Task: estimate the PBEsol result for Sc$_2$AsTe (R$\bar{3}$m, rhombohedral).
Answer: DOS within ~0.2 eV of E$_F$ 0.449 states/eV per atom and average electron speed at the Fermi level 4.857 10⁵ m/s

Task: estimate the r2SCANh result for Sc2CS (R3m).
Answer: theoretical band gap 1.03 eV

Q: What does HSE12s give for V2S3Te (P3m1) (on the lattice of Ge2S3Te)?
A: The theoretical band gap is 0.00 eV.

Q: What does HSE06 give for TaNbPt$_2$Zn$_8$ (C2/m, monoclinic)?
A: The DOS within ~0.4 eV of E$_F$ is 0.411 states/eV per atom.

Task: estimate the OFR2 result for PtIn (P6$_3$/mmc, hexagonal).
Answer: DOS within ~0.2 eV of E$_F$ 0.329 states/eV per atom and average electron speed at the Fermi level 8.764 10⁵ m/s

Task: estimate the rVV10 result for rock-salt CdS (Fm-3m) (+1% biaxial strain in the (110) plane).
Answer: average volume per atom 21.3 Å3/atom
When unstrained CdS (F-43m) is measured, the volume is 24.81 Å³/atom (diffraction).

Task: estimate the PBEsol result for Sr3BN3 (P4/mmm).
Answer: formation enthalpy -1.00 eV/atom

Q: What does HSE12s give for Hf$_3$MoRu$_2$ (P4/mmm, tetragonal)?
A: The bulk modulus B is 198 GPa.

Task: estimate the HSE06 result for L12 Ni$_3$Ge (uniaxially strained by -0.8% along [111]).
Answer: theoretical band gap 0.00 eV

Q: What does WC give for TaNb$_4$ (I4/m, tetragonal)?
A: The DOS within ~0.4 eV of E$_F$ is 1.418 states/eV per atom.

Q: What does HSEsol give for TiRh$_4$Al$_3$ (P4/mmm, tetragonal)?
A: The theoretical band gap is 0.00 eV.

Q: What does r2SCAN+rVV10 give for SrIn2I4 (C2/m) (-2.4% biaxial strain in the (010) plane)?
A: The strain energy is 3.257 meV atom⁻¹ and the average in-plane stress (tensile positive) is -0.542 GPa.

Q: What does PBEsol give for LiSrAs (P$\bar{6}$m2, hexagonal)?
A: The harmonic mean of the directional hole effective masses is 0.502 m₀, the G$_H$ is 28.85 GPa, the E$_{VRH}$ is 70.07 GPa, the stiffness matrix element C11 is 94.66 GPa and the stiffness matrix element C12 is 23.91 GPa.

Task: estimate the PBEsol+DMFT result for CoSn (P2$_1$/m, monoclinic) (using the AuSn cell parameters).
Answer: theoretical band gap 0.00 eV
In experiments on unstrained CoSn (P6/mmm), the band gap is 0 eV (metallic, no gap).

Q: What does HSE06 give for CaAg$_3$Ga (I4mm, tetragonal) (using the BaAg$_3$Ga cell parameters)?
A: The theoretical band gap is 0.00 eV.

Q: What does LDA give for Cu$_2$HgPbSSe$_3$ (Cm, monoclinic) (remark: doubtful: it includes the strain energy of another functional's geometry)?
A: The formation enthalpy is -0.21 eV/atom.